Computed values

Au / DFT-PBE / density 18.23 g/cm3 / nearest-neighbor distance averaged over all atoms 2.939 Å / a 4.156 Å / mean Au-site bond distance (CN = 12) 2.939 Å [experiment: density 19.3 g/cm³ (native gold), a = 4.07 Å (cubic)]
K2NiF4-type Sr$_2$ZrO$_4$ / DFT-PBEsol / density 5.129 g/cm3 / nearest-neighbor distance averaged over all atoms 2.160 Å / a 4.108 Å / cell length c 12.68 Å / mean Zr-site bond distance (CN = 6) 2.069 Å
rutile MnF2 (P42/mnm) / DFT-PBEsol / density 4.001 g/cm3 / nearest-neighbor distance averaged over all atoms 2.080 Å / a 4.853 Å / cell length c 3.275 Å / mean Mn-site bond distance (CN = 6) 2.109 Å [experiment: density 3.98 g/cm³ (given as specific gravity), a = 4.88 Å (rutile, X-ray diffraction)]
YGaAlN$_3$ (Amm2, no. 38) / DFT-PBEsol / density 5.479 g/cm3 / nearest-neighbor distance averaged over all atoms 2.060 Å / a 4.349 Å / length of lattice vector b 4.485 Å / cell length c 14.15 Å / mean first-shell distance ⟨R⟩ for the Ga site 2.187 Å
NaCuO (P4/mmm) / DFT-PBE / density 3.855 g/cm3 / nearest-neighbor distance averaged over all atoms 2.034 Å / a 3.484 Å / cell length c 3.639 Å / mean Na-site bond distance (CN = 2) 2.464 Å
Pb$_2$AlNbO$_6$ (Pmm2, no. 25) / DFT (LDA) / density 8.816 g/cm3 / nearest-neighbor distance averaged over all atoms 2.024 Å / a 3.899 Å / length of lattice vector b 7.734 Å / cell length c 3.937 Å / mean Al-site bond distance (CN = 6) 1.941 Å
HfN (P63mc), at 5 GPa / DFT-PBEsol / density 11.40 g/cm3 / nearest-neighbor distance averaged over all atoms 2.081 Å / shortest distance between hafnium and a neighbouring atom 2.081 Å [experiment: HfN (Fm-3m) at ambient pressure: density 13.8 g/cm³]
InAlSb$_2$ (Pmn2$_1$, no. 31) / DFT-PBEsol / density 5.034 g/cm3 / nearest-neighbor distance averaged over all atoms 2.700 Å / a 4.475 Å / length of lattice vector b 7.736 Å / cell length c 7.344 Å / mean first-shell distance ⟨R⟩ for the Sb site 2.713 Å
MoNbS$_3$Se (Pm, no. 6) / r2SCAN+rVV10 / density 5.220 g/cm3 / nearest-neighbor distance averaged over all atoms 2.441 Å / a 5.722 Å / length of lattice vector b 3.299 Å / cell length c 6.416 Å / conventional-cell β 107.0 deg
Sr$_2$HfPbO$_6$ (Amm2, no. 38) / DFT-PBEsol / density 7.535 g/cm3 / nearest-neighbor distance averaged over all atoms 2.166 Å / a 8.317 Å / length of lattice vector b 5.892 Å / cell length c 5.908 Å / mean Pb-site bond distance (CN = 4) 2.103 Å
CoPdGe (P-62m, no. 189) / DFT-PBE / density 9.580 g/cm3 / nearest-neighbor distance averaged over all atoms 2.431 Å / a 6.197 Å / cell length c 3.721 Å / mean Co-site bond distance (CN = 4) 2.394 Å
Cd$_2$SeTe (P-4m2, no. 115) / DFT-r2SCAN / density 5.605 g/cm3 / nearest-neighbor distance averaged over all atoms 2.717 Å / a 4.496 Å / cell length c 6.322 Å / shortest distance between cadmium and a neighbouring atom 2.685 Å
MoReTe$_4$ (P-6m2, no. 187) / rVV10 / density 8.171 g/cm3 / nearest-neighbor distance averaged over all atoms 2.753 Å / a 3.663 Å / cell length c 13.86 Å / mean Te-site bond distance (CN = 3) 2.753 Å
NaLaRu$_2$O$_6$ (P4/mmm, no. 123) / DFT-PBEsol / density 6.509 g/cm3 / nearest-neighbor distance averaged over all atoms 2.079 Å / a 3.924 Å / cell length c 7.623 Å / mean Ru-site bond distance (CN = 6) 1.954 Å
CdZn (Fd-3m) / DFT-PBEsol / density 8.177 g/cm3 / nearest-neighbor distance averaged over all atoms 2.862 Å / a 6.610 Å / mean Cd-site bond distance (CN = 8) 2.862 Å
In$_2$GaBN$_4$ (P3m1, no. 156) / DFT-PBEsol / density 6.329 g/cm3 / nearest-neighbor distance averaged over all atoms 1.847 Å / a 3.222 Å / cell length c 10.69 Å / mean B-site bond distance (CN = 4) 1.815 Å
Mn$_2$NiAuBi$_2$ (R3m, no. 160) / DFT-PBE / density 10.12 g/cm3 / nearest-neighbor distance averaged over all atoms 2.662 Å / a 4.474 Å / cell length c 22.25 Å / mean first-shell distance ⟨R⟩ for the Bi site 2.911 Å
γ-MgH$_2$ (Pbcn, no. 60), Pca2₁ before geometry optimization / DFT-r2SCAN / density 1.474 g/cm3 / nearest-neighbor distance averaged over all atoms 1.908 Å / a 4.476 Å / length of lattice vector b 5.403 Å / cell length c 4.904 Å / shortest distance between magnesium and a neighbouring atom 1.908 Å [experiment: a = 4.521, b = 5.438, c = 4.934 Å (295 K, powder diffraction, on the paper's own axes); MgH2 (β, rutile, P42/mnm): density 1.42 g/cm³ (from unit cell)]
CaLa$_2$FeO$_6$ (R-3, no. 148) / DFT-PBEsol / density 6.181 g/cm3 / nearest-neighbor distance averaged over all atoms 2.019 Å / a 5.752 Å / cell length c 13.21 Å / mean Ca-site bond distance (CN = 6) 2.231 Å
KLaHfPbO$_6$ (F-43m, no. 216) / DFT-PBEsol / density 7.699 g/cm3 / nearest-neighbor distance averaged over all atoms 2.218 Å / a 8.287 Å / mean Pb-site bond distance (CN = 6) 2.115 Å
TaCrC$_2$ (R-3m, no. 166) / DFT (LDA) / density 11.31 g/cm3 / nearest-neighbor distance averaged over all atoms 2.090 Å / a 3.032 Å / cell length c 14.22 Å / mean Cr-site bond distance (CN = 6) 2.065 Å
CdSnZnO$_3$ (P4mm, no. 99) / rev-vdW-DF2 / density 6.096 g/cm3 / nearest-neighbor distance averaged over all atoms 2.135 Å / a 3.955 Å / cell length c 12.00 Å / mean Cd-site bond distance (CN = 4) 2.246 Å
W$_3$SnSe$_8$ (Pmm2, no. 25) / PBE+D3(BJ) / density 8.408 g/cm3 / nearest-neighbor distance averaged over all atoms 2.558 Å / a 3.346 Å / length of lattice vector b 12.59 Å / cell length c 6.101 Å / mean Sn-site bond distance (CN = 6) 2.706 Å
Ta2GeC (P3m1) / DFT (LDA) / density 11.41 g/cm3 / nearest-neighbor distance averaged over all atoms 2.155 Å / a 3.156 Å / cell length c 7.534 Å / mean first-shell distance ⟨R⟩ for the Ta site 1.998 Å